First-principles data

Q: What does HSEsol give for tetragonal Na3SbS4 in P-421c?
A: The calculated band gap is 3.13 eV.

Q: What does revPBE+D3 give for Ni$_3$V$_2$O$_8$ in Cmce (remark: D3 may have made this false)?
A: The C$_{33}$ is 223 GPa, the C$_{44}$ is 58.8 GPa and the C$_{66}$ is 61.7 GPa.

Task: estimate the PBEsol result for Lu$_5$Ge$_3$ in P6$_3$/mcm.
Answer: a-axis lattice constant 8.195 Å and lattice constant c 6.121 Å
As measured, it has a = 8.24, c = 6.17 Å (hexagonal).

Task: estimate the HSE06+D3 result for inverse spinel CoGa$_2$O$_4$ in Imma (remark: of the electrons alone, at long wavelengths).
Answer: refractive index n 1.97 and linear birefringence 0.0194
In the lab, CoGa2O4 (spinel, Fd-3m) shows a refractive index of 1.98 (single crystal, at 800 nm, ellipsometry).

Task: estimate the HSE06 with spin-orbit coupling result for rock salt BaO in Fm-3m (geometry: r2SCAN).
Answer: calculated smallest direct gap 3.28 eV
Experimentally, BaO (Fm-3m) has a smallest direct gap of 3.98 eV (NaCl type, single crystal, 2 K, direct gap at X point).

Task: estimate the LAK result for Heusler Co$_2$TiSn.
Answer: heat of formation -0.21 eV per atom
Experiment gives it a formation enthalpy of -154 kJ/mol (powder, 298 K, high-temperature direct synthesis calorimetry).

Q: What does BLYP give for UO in Fm-3m?
A: The magnetic moment per atom is 1.05 μB/atom.

Q: What does PBE0 give for monoclinic LaVO$_4$ (remark: the highest of several in any direction)?
A: The zone-centre longitudinal optic mode frequency is 969 1/cm.

Task: estimate the r2SCAN with independent particles and r2SCAN's gap, at long wavelengths result for MgO in Fm-3m (on the r2SCAN structure).
Answer: refractive index n 1.72 and linear birefringence 0.000
In the lab, MgO (Fm-3m) shows a refractive index of 1.74 (at 589 nm).

Task: estimate the HSEsol result for GaCl3 in C2/m.
Answer: a-axis lattice constant 12.592 Å, b 6.976 Å, lattice constant c 7.320 Å and angle β between lattice vectors a and c 127.71 °

Task: estimate the RPA result for Hf$_2$Au in I4/mmm (geometry: r2SCAN).
Answer: atomization energy per atom 5.75 eV per atom

Q: What does HSE06+D3 give for CaSi$_2$B$_2$O$_8$ in Pnma (remark: of the electrons alone, at long wavelengths)?
A: The refractive index n is 1.62 and the linear birefringence is 0.00556.
Measurements on CaSi2B2O8 (Pnma) find a refractive index of 1.633 (danburite, at 589 nm) and a size of the birefringence of 0.006 (danburite, single crystal, at 589 nm).